LiTi3Se6 in P-3m1, on the lattice of LiTi3S6 by PBE+D3(BJ) → mean NN distance 2.475 Å, mean distance between the Se site and its first-shell neighbors 2.485 Å
BaCdBiF in P4/nmm, #129, uniaxial strain ε = +1% along [001] by DFT-PBE → lowest zone-center optical phonon frequency (negative if imaginary) 26.07 1/cm
PbSn in R-3m, #166, biaxial ε∥ = +1.5%, (10-10) plane by DFT-PBE (remark: doubtful) → elastic strain energy -0.876 meV/atom
Ni3FeSi4 in R3, #146 by DFT-PBEsol → average volume per atom 10.9 Å3/atom
cubic aluminium phosphide, external pressure of 3 GPa by HSE06@PBE → computed direct gap Eg,dir 4.468 eV; vs lab value: AlP (F-43m) at ambient pressure: smallest direct gap 3.62 eV (experimental value from Madelung's handbook)
Zn4Se3S in P-43m, #215 by PET-OMat-S (machine-learned potential) (remark: without LO-TO splitting) → top zone-centre optical mode 268 1/cm
B5AlN5P in P3m1, #156 by DFT (LDA) → formation energy -0.96 eV atom⁻¹
GaBSb2 in R3m by DFT-PBEsol → formation energy 0.29 eV atom⁻¹
KNaFeF4 in Amm2, on the lattice of KNaMnF4 by PBEsol+U → maximum local spin moment 3.385 μB
HfNbSe4 in P2/m, #10 by DFT (LDA) → N(E) within ~0.2 eV of EF 0.431 states/eV per atom
Hg2STe in P4/mmm, on the lattice of Eu2STe by DFT-PBE → N(E) within ~0.2 eV of EF 0.657 states/eV per atom, mean magnitude of the group velocity on the Fermi surface 4.887 10⁵ m/s
V2CoNiSi8 in R3m, +2% biaxial strain in the (0001) plane by rev-vdW-DF2 → N(E) within ~0.4 eV of EF 0.483 states/eV per atom, elastic strain energy 10.38 meV/atom, half-trace of the in-plane stress tensor (compression negative) 5.479 GPa
BiNbTe4 in Imma, -1% biaxial strain in the (010) plane by PET-OMAD-S (machine-learned potential) → average volume per atom 32.3 Å3/atom
CaHfO2Se in Amm2, #38, external pressure of 10 GPa by vdW-DF-cx → average volume per atom 16.4 Å3/atom
boron subarsenide (B6As) by DFT-PBE → electron effective mass 0.25 m0
VTaO2Se2 in Cmmm, #65 by DFT-PBEsol (remark: doubtful: the average over energy may be far from the value at the Fermi level itself, and can even change the other way) → N(E) within ~0.4 eV of EF 0.525 states/eV per atom
ZnSiN2 (zinc silicon nitride) in R3m, #160 by DFT-PBEsol → electron effective mass 0.23 m0
Sr2AsF in P4/mmm, #123, biaxial ε∥ = -1%, (001) plane by SevenNet-l3i5 (machine-learned potential) → lowest zone-center optical phonon frequency (negative if imaginary) 35.45 1/cm
In2GaAl3P2N4 in P1, #1, ε_biax = +3.6% in the (001) plane, all other strains zero by DFT-PBE → elastic strain energy 32.11 meV/atom, half-trace of the in-plane stress tensor (compression negative) 8.832 GPa
Pd5CuSn2 in Pmm2, #25 by PET-OMat-S (machine-learned potential) (remark: without LO-TO splitting) → top zone-centre optical mode 198 1/cm
CoAg2Al5 in P-3m1, #164 by EAM (force field) (remark: doubtful: it relaxed to a cell whose proportions differ from the given one's by over 8%) → K0 99 GPa
Ba3SnTi2O9 in P4/mmm, #123, external pressure of 4 GPa by DFT-HSE06 → computed direct gap Eg,dir 3.412 eV
Cs3Sr in Pm-3m, on the lattice of Rb3Sr by DFT-PBEsol → C44 4.18 GPa, Poisson's ratio νH in the Hill approximation 0.300
elemental silicon-XII by DFT-r2SCAN → computed VBM–CBM gap 0.00 eV; vs lab value: Si (diamond structure, Fd-3m): band gap 1.1 eV (0 K)
HfZr2TiO8 in C222, #21 by PBEsol0 → computed direct gap Eg,dir 5.314 eV
ScIn2AlO6 in R3, #146, biaxial ε∥ = +1.2%, (0001) plane by DFT-PBEsol → average volume per atom 11.4 Å3/atom
RuCo2Ni2Si10 in I4mm, #107, biaxial ε∥ = -2.25%, (001) plane by PW91 → N(E) within ~0.4 eV of EF 0.282 states/eV per atom
Ti2SiGe3 in C2, #5, uniaxial strain ε = +0.5% along [001] by DFT-r2SCAN → a-axis length 4.978 Å, unit-cell parameter b 8.521 Å, length of lattice vector c 5.031 Å, mass density 6.138 g cm⁻³, mean NN distance 2.607 Å, minimum first-shell distance around Ge 2.606 Å
Fe3GaB in Pm-3m, #221 by DFT-PBEsol → formation energy -0.08 eV atom⁻¹
HfZrSi4 in F222, #22 by PET-OMAD-S (machine-learned potential) → average volume per atom 16.0 Å3/atom
KYAg8 in C2/m, #12, biaxial ε∥ = -1.5%, (001) plane by DFT-PBE → a-axis length 13.52 Å, unit-cell parameter b 4.456 Å, length of lattice vector c 7.938 Å, mass density 7.213 g cm⁻³, mean NN distance 2.864 Å, minimum first-shell distance around Y 3.063 Å
face-centered cubic aluminium by DFT-PBE → C44 36.04 GPa, Poisson's ratio νH in the Hill approximation 0.319, isotropic aggregate VP 6.687 km s⁻¹, transverse wave speed cT in a polycrystalline solid 3.450 km s⁻¹, Debye temperature from elastic wave velocities 451.9 K; vs lab value: C44 28.3 GPa (fcc, single crystal), Poisson's ratio 0.345 (isotropic), longitudinal speed of sound 6300 m/s (293 K), transverse speed of sound 3100 m/s (fcc, 293 K), Debye temperature 394 K (fcc, mean value)